At the TM level, a neutral Se interstitial in CdZnSe2 [I-42d] (32-atom cell, from the pure elements) (remark: doubtful: it includes the strain energy of another functional's geometry) shows a ΔE_f of 1.40 eV. According to optB88-vdW, Li8SO3 [Pm-3m] (remark: doubtful: the cell and its end members may not have kept one structure) has an energy relative to the composition-weighted average of Li2S and Li2O in their Fm-3m forms of 107.1 meV/atom. At the r2SCAN meta-GGA level, a Cu atom occupying a Zn lattice site (Cu_{Zn}) in Nb4ZnSnC2 [P-6m2] (1 in 4) shows a density of states within about 0.4 eV of the Fermi energy of 0.483 states/eV per atom. At the HSE06 hybrid DFT level, a neutral vacancy on the Cl sublattice (V_{Cl}) in NaSnF2Cl [P21/m] (30-atom cell) shows a theoretical maximum gap around the Fermi energy of 2.246 eV, a theoretical energy gap between occupied and unoccupied states of 1.469 eV and a net spin magnetic moment per cell of 1 μB. At the r2SCAN meta-GGA level, a neutral Ti vacancy (site 3 of 3) in Ti4Mo3Al9 [P4/mmm] (32-atom cell) shows a mean radial shift ⟨Δr⟩ of the defect's first neighbours (negative if inward) of -0.044 Å and a largest displacement magnitude among host-lattice atoms of 0.212 Å. According to HSE06 hybrid DFT, a Sn atom occupying an In lattice site (Sn_{In}) in LiCd2InTe4 [I-42m] (1 in 4) (remark: doubtful: it includes the strain energy of another functional's geometry) has a substitutional energy of 1.33 eV. At the r2SCAN+rVV10 level, Mg substituting for Ga (site 4 of 4) in Ga4BNP4 [R3m] (1 in 12) shows a theoretical maximum gap around the Fermi energy of 1.145 eV and a theoretical energy gap between occupied and unoccupied states of 0.000 eV. According to HSEsol, a (10-10) film of Sr2CaAg6 (about 7 Å thick ({11-20} on the underlying hexagonal axes), with Cu for the outermost Ag) (remark: doubtful: the k-mesh, or the interpolation on it, may be too coarse) has a WF of 3.15 eV. At the r2SCAN+D4 level, a neutral Rb vacancy in Cs3RbCu2P2 [Pm] (32-atom cell, from the pure elements) shows a ΔE_f of 0.87 eV. At the HSE06 hybrid DFT level, In6AlGaPtO8 [F-43m] shows an enthalpy of formation of -1.68 eV/atom. According to r2SCAN meta-GGA, BaN3Br [P21/m] has a photon energy at which the absorption coefficient reaches 10 μm⁻¹ of 4.871 eV, a R(589 nm) of 11.32 %, a refractive index n (λ = 589 nm) of 2.014, an extinction coefficient k at 589 nm of 0.000, a refractive index n (λ = 193 nm) of 1.418 and an extinction coefficient k at 193 nm of 0.939. According to DFT-LDA, BaCaS2 (11-20) [P63/mmc] (4.2 Å film) (remark: doubtful: it includes the strain energy of another functional's geometry) has a γ_surf of 0.68 J m⁻². According to DFT-LDA, TaIrO4 (100) [C2/m] (17.8 Å film) (remark: doubtful: it includes the strain energy of another functional's geometry) has a γ_surf of 1.84 J m⁻². At the HSE06 hybrid DFT level, Ta4AlS8 [I-4m2] shows a density of states within about 0.4 eV of the Fermi energy of 0.385 states/eV per atom. According to HISS, the (001) surface of MgAg3ZnGa [P21/m] (8.9 Å film) (remark: doubtful: it includes the strain energy of another functional's geometry) has a γ_surf of 0.65 J m⁻². According to DFT (PBEsol), Ca2Sn2SeS3 [I4/mmm] has an atomic volume of 23.9 Å³ per atom. According to TM, a neutral Ni vacancy (5-fold site) in Ni4GeSi [P4mm] (24-atom cell, from the pure elements) (remark: doubtful: it includes the strain energy of another functional's geometry) has a ΔE_f of 1.31 eV. At the DFT (PBEsol) level, a Zn atom occupying a Ga lattice site (Zn_{Ga}) (site 2 of 3) in InGaN2 [Pm] (1 in 6) shows a theoretical maximum gap around the Fermi energy of 0.203 eV and a theoretical energy gap between occupied and unoccupied states of 0.000 eV. In experiments on In0.5Ga0.5N (alloy, wurtzite, P63mc), the band gap is 1.75 eV (film, 295 K, optical absorption). At the r2SCAN meta-GGA level, a Nb atom occupying a Sn lattice site (Nb_{Sn}) in stannite-type Cu2HgSnSe4 (1 in 4) shows a substitutional energy of -0.39 eV. At the DFT (PBEsol) level, W2Si [P-31m] shows a R(589 nm) of 51.43 %, a refractive index n (λ = 589 nm) of 4.625, a refractive index n (λ = 193 nm) of 1.458 and an extinction coefficient k at 193 nm of 2.461. According to r2SCAN meta-GGA, TaNiGa (100) [I4mm] (11.4 Å film) has a γ_surf of 2.57 J m⁻². According to HSE06 hybrid DFT, Ti5Ta3N4 [P4mm] has a density of states within about 0.4 eV of the Fermi energy of 0.436 states/eV per atom. At the vdW-DF-cx level, Ti8Co5Ir3 [I4/mmm] (remark: doubtful: it includes the strain energy of another functional's geometry) shows an enthalpy of formation of -0.58 eV/atom. At the r2SCAN meta-GGA level, a neutral vacancy on the C sublattice (V_{C}) (site 2 of 6) in Cr3WMo2C6 [P3m1] (48-atom cell, from the pure elements) shows a ΔE_f of 2.19 eV. According to r2SCAN meta-GGA, Sr8Zn6SF27 [P-6] has a maximum spin magnetic moment on a single atom of 0.591 μB. At the DFT-LDA level, a sheet of CdCl2-type CdBr2 [R-3m] (3 layers) shows an E_vac − E_CBM of 4.67 eV. At the DFT (PBEsol) level, Zr2NbBi (110) [P4/mmm] (10.4 Å film) shows a density of states within about 0.2 eV of the Fermi energy of 0.845 states/eV per atom. According to DFT (PBEsol), the (11-20) surface of RbErO2 [R-3m] (6.9 Å film) has a magnetic moment of 0.75 μ_B/atom. According to r2SCAN meta-GGA, Cu7Zn2Ga2 (010) [Imm2] (5.4 Å film) has a WF of 4.44 eV. At the BEEF-vdW level, LaCu4Al [Cmmm] shows a density of states within about 0.4 eV of the Fermi energy of 0.529 states/eV per atom. According to DFT-LDA, Hg2SrZnO4 [P2/m] has a theoretical bandgap of 1.31 eV. According to DFT (PBEsol), Sn2Te5 (010) [C2/m] (8.6 Å film) has an IP of 4.17 eV.